Simulation summary

Sn2O3, P at the Sn position (6-fold site) in a sheet, 1/12 substitution / HSE06 hybrid DFT / calculated gap between filled and empty levels: 0.000 eV
InCuBa3 (space group #12), neutral Ba monovacancy (4-fold site), periodic cell with 30 atoms / DFT (PBEsol) (remark: doubtful: a reported test of magnetic order or of stability may not show what is said of it) / density of states within about 0.4 eV of the Fermi level: 0.993 states/eV per atom
Pb7Se5Te2 (space group #12), Bi at the Pb position (site 1 of 4), 1/21 substitution / DFT-LDA (remark: doubtful: it includes the strain energy of another functional's geometry) / substitution energy: 0.94 eV
CoLa3 (001) surface (space group #62), 13.0-Å-thick slab / AM05 / density of states within about 0.2 eV of the Fermi level: 1.194 states/eV per atom
NiPdCa3 (space group #11) / PET-OMat-S (machine-learned potential) / energy of formation: -0.37 eV/atom
MnAsSe4 (space group #12) / HSE06 hybrid DFT / calculated band gap: 0.00 eV
ordered Ga0.75Al0.25P0.75As0.25 (space group #25) / r2SCAN meta-GGA / energy of formation: -0.55 eV/atom
HfNbCN (space group P4mm) / r2SCAN meta-GGA / energy of formation: -1.23 eV/atom
SrS2 (010) surface (space group #15), 11.2-Å-thick slab / HSE06 hybrid DFT / calculated band gap: 2.33 eV; vs experiment: SrS2 (C2/c): band gap 2.47 eV (nanostructure, diffuse reflectance)
D022 Al3V / DFT (PBEsol) / volume: 14.4 Å³/atom
Al12Mo2TiTa (space group #139), neutral Mo monovacancy, periodic cell with 32 atoms / r2SCAN meta-GGA / density of states within about 0.4 eV of the Fermi level: 0.254 states/eV per atom
Ag3AsSe4 (space group #215), S at the Se position, 1/16 substitution / r2SCAN meta-GGA / density of states within about 0.4 eV of the Fermi level: 0.378 states/eV per atom
ordered AgAlS0.5Se1.5 (100) surface (space group #5), 5.4-Å-thick slab / HSE06 hybrid DFT / calculated band gap: 2.47 eV
Ti2HfC (100) surface (space group #65), 11.4-Å-thick slab / r2SCAN+SOC / work function: 4.06 eV
Cr3V4 (space group #8) / DFT (PBEsol) / energy of formation: -0.06 eV/atom
In6P2AsSb3 (space group #6), Bi at the Sb position (site 3 of 3), 1/6 substitution / mBEEF / substitution energy: 0.38 eV
CuBaSb (11-20) surface (space group #194), 9.1-Å-thick slab / r2SCAN meta-GGA / surface energy: 0.68 J/m2
YAgSSe (space group R-3m) / r2SCAN meta-GGA / volume: 23.3 Å³/atom
BiMnCsCl6 (11-20) surface (space group #149), 3.4-Å-thick slab / HSE06 hybrid DFT / ionization energy: 7.09 eV
RhHfSi, (100) film, ~13 Å thick, outermost Hf replaced by Nb / HSE06 hybrid DFT / calculated band gap: 0.00 eV
Ni4Pt4Fe (space group #139), neutral Ni monovacancy, periodic cell with 27 atoms / r2SCAN meta-GGA / density of states within about 0.4 eV of the Fermi level: 0.746 states/eV per atom / spin polarisation near the Fermi level: -46.75 % / net spin moment of the cell: 23.02 μB / largest spin moment on one atom: 3.388 μB
Hf3S3Se2Te (space group #156), As at the Te position, 1/4 substitution / TM / density of states within about 0.4 eV of the Fermi level: 0.132 states/eV per atom
RbCs3OBr2 (space group #71) / DFT (PBEsol) / volume: 39.9 Å³/atom
ordered Cd0.75Zn0.25Se0.75Te0.25 (space group #8) / Stillinger-Weber (force field) (remark: without LO-TO splitting) / top optical phonon: 298 cm-1
Al3Ir2La (space group #63) / PET-OMat-S (machine-learned potential) / energy of formation: -0.84 eV/atom
Zn6CdO7 (space group #44), neutral O monovacancy (site 3 of 4), 28 atoms per supercell, pure elements as reference / DFT-LDA (remark: doubtful: it includes the strain energy of another functional's geometry) / defect formation energy: 4.03 eV
A15 Nb3Ge (space group Pm-3n), Sc substituting for Nb, 16.7% Sc / WC / density of states within about 0.4 eV of the Fermi level: 1.149 states/eV per atom
Al9LaCa2 (space group #166), Hf at the Ca position, 1/8 substitution / r2SCAN meta-GGA / lattice constant a: 5.627 Å / lattice constant c: 26.48 Å / mean distance from the doped site to its 16 nearest neighbours: 3.282 Å / change in volume per atom: -1.585 %
Al2CuAg2 (10-11) surface (space group #166), 9.9-Å-thick slab / EV93 / work function: 3.63 eV
Y2Mg (001) surface (space group #63), 10.8-Å-thick slab / r2SCAN+D3(BJ)-ATM / density of states within about 0.2 eV of the Fermi level: 1.373 states/eV per atom
zinc-blende CdS (space group F-43m), Sr substituting for Cd, 1 in 16 / HSE06 hybrid DFT / calculated widest gap near the Fermi level: 2.284 eV / calculated gap between filled and empty levels: 2.284 eV; vs experiment: undoped CdS (sphalerite, F-43m): band gap 2.42 eV (298 K)
ordered In0.75Ga0.25P0.5Sb0.5 (space group #160) / PET-MAD-S 1.6 (machine-learned potential) / energy of formation: -0.28 eV/atom